Computed values

SrTe3O8 in P4_2/m, Pb on the Te site by r2SCAN, against HSE06's band edges → deepest defect level measured from the nearest band edge 1.42 eV
DyRu2Si2 in I4/mmm by r2SCAN meta-GGA → incompressibility 163 GPa
ZrTa2C2(011) surface in Immm by the study of adsorption in HSE06+D4 (starting from r2SCAN's structures) → HSE06+D4 adsorption energy of oxygen -3.07 eV
VNiB in Pnma, (001) surface, sites: 2 by RPA, on RPBE's structures → RPA adsorption energy of CO -1.74 eV
vanthoffite-type Na6Fe(SO4)4 by r2SCAN+rVV10 → incompressibility 49 GPa
NOClF4 in I4cm by r2SCAN+rVV10 → depth of the in-gap state of the self-trapped hole 2.78 eV, self-trapping energy EST of a hole 1.329 eV
CaMg3Al8 in P3m1 by r2SCAN meta-GGA → magnetization M 0.00 Bohr magnetons per atom
Ca2Ni3Ge2 in Pmma by r2SCAN meta-GGA → formation enthalpy -0.52 eV/atom
Sr3Ni7N4(001) surface in Immm by r2SCAN meta-GGA → surface energy γ 0.94 J m⁻²
Pt5Ge in Cmmm by r2SCAN meta-GGA → magnetization M 0.00 Bohr magnetons per atom
K2Mo2O7 in P-1 by HSE06 hybrid DFT → volume per atom 16.5 Å³ per atom; vs observed: volume = 15.79 Å³/atom (diffraction)
Mg2HgSe3(100) surface in Cmc2_1 by r2SCAN+rVV10 → surface energy γ 0.43 J m⁻²
Hf3GeN in Cmcm, interstitial Ag by r2SCAN meta-GGA (remark: with the framework broken) → binding energy of a single interstitial Ag atom -6.16 eV
Sc2TcSi2 in P4/mbm by r2SCAN meta-GGA → magnetization M 0.00 Bohr magnetons per atom
α-LaB3O6 by HSE06 hybrid DFT → static dielectric constant ε0 8.9
La2Pd5Cu5 in Pmmm by r2SCAN meta-GGA → formation enthalpy -0.50 eV/atom